Within DFT-HSE06, GaB3As2BiSb [#8] is found to have a calculated band gap of 0.00 eV.
Au4In7Sb [#215] was studied in DFT-PBEsol (remark: doubtful), where its density of states within about 0.4 eV of the Fermi level equals 0.301 states/eV per atom.
Within PET-MAD-S 1.6+D3(BJ) (machine-learned potential), MgSc2Te4 [R-3m] is found to have a bulk modulus of 32 GPa.
Mg3Hf3Ir3In2Ga [#44] was studied in DFT (LDA) (remark: doubtful: it includes the strain energy of another functional's geometry), where its formation energy equals -0.52 eV per atom.
MgZrAuAg [F-43m] was studied in DFT-HSE06, where its lowest optical phonon at the zone centre (negative if imaginary) equals 81.92 cm⁻¹.
AgAlS2 [#160] was studied in SCAN, where its calculated smallest direct gap equals 2.187 eV. As measured, AgAlS2 (I-42d) has a band gap of 3.13 eV (single crystal, room-temperature gap).
CuSiO3 [#51] was studied in r²SCAN+rVV10 (remark: not the ground state), where its largest spin moment on one atom equals 0.723 μB.
Cs2KRbSe2 [#115] was studied in PBEsol+D3(BJ), where its formation energy equals -1.10 eV per atom.
AgCuGa2TeS3 [#8] was studied in DFT-PBEsol, where its volume equals 21.4 Å³ per atom.
ordered RbCl0.25Br0.75 [#221] was studied in DFT-PBEsol, where its lowest optical phonon at the zone centre (negative if imaginary) equals 32.17 cm⁻¹, its mean electronic relative permittivity equals 2.536, its long-wavelength refractive index (mean over directions) equals 1.592 and its birefringence (extraordinary less ordinary index) equals 0.000.
Within DFT-r2SCAN, CsLaTe2 [#160] (-2.4% [11-20] uniaxial strain) is found to have an energy relative to the unstrained cell of 2.746 meV/atom and a uniaxial stress, positive in tension of -0.839 GPa.
Within r²SCAN+D3(BJ)-ATM, SnO2 [#72] is found to have a static dielectric constant of 9.1. Experiment gives SnO2 (P42/mnm) a static permittivity of 9 (ceramic).
L12 TiPd3 ((111)-plane biaxial strain: +0.75%) was studied in SevenNet-l3i5 (machine-learned potential), where its volume equals 15.3 Å³ per atom. In experiments on unstrained TiPd3 (Pm-3m), the volume is 13.94 Å³/atom (diffraction).
Within SevenNet-l3i5 (machine-learned potential), Al5NAsP2Sb [#8] is found to have a shear modulus (Hill average) of 33.11 GPa, a Young's modulus (Hill average) of 86.46 GPa, a highest zone-centre vibration of the computed cell of 545.1 cm⁻¹, an energy of mixing from Al5NAs3Sb and Al5NP3Sb in the Cm structure of 3.805 meV/atom, a Poisson's ratio (Hill average) of 0.306 and a longitudinal speed of sound in a polycrystal of 5.933 km/s.
Na2CuBi [Cmcm] was studied in DFT-r2SCAN, where its bulk modulus equals 25 GPa.
Within SevenNet-0 (machine-learned potential), Pb3Sn3Se2Te4 [#12] ((010)-plane biaxial strain: +1.5%) is found to have a volume of 33.0 Å³ per atom.
NaLi2BiI6 [#146] was studied in DFT (LDA), where its calculated band gap equals 2.55 eV.
Within DFT-r2SCAN, HgSb2S2Cl2 [C2/m] (on the lattice of HgSb2Se2Cl2) is found to have a lowest optical phonon at the zone centre (negative if imaginary) of -59.33 cm⁻¹, a mean electronic relative permittivity of 6.484 and a long-wavelength refractive index (mean over directions) of 2.546.
In2Si2S3O3 [#1] (-2% [001] uniaxial strain) was studied in PET-MAD-S 1.6 (machine-learned potential), where its volume equals 16.9 Å³ per atom.
Within DFT-PBEsol, La2Zn2PSbO2 [#99] (+3% [100] uniaxial strain) is found to have an energy relative to the unstrained cell of 6.267 meV/atom and a uniaxial stress, positive in tension of 3.500 GPa.
Within DFT-PBEsol, In2AlGaSe4 [#8] is found to have a formation energy of -0.54 eV per atom.
Within DFT-PBEsol, ordered Mg0.5Zn0.5Se [#160] is found to have a hole mass (harmonic mean over directions) of 0.309 m_e, a shear modulus (Hill average) of 20.05 GPa, a Young's modulus (Hill average) of 53.66 GPa, an elastic constant C11 of 87.65 GPa and an elastic constant C12 of 40.70 GPa.
Within PBEsol+D3(BJ), Mg2Cd2S3Te [#65] is found to have a volume of 20.0 Å³ per atom.
Within DFT-r2SCAN, VGe [#198] is found to have a lowest optical phonon at the zone centre (negative if imaginary) of 122.1 cm⁻¹.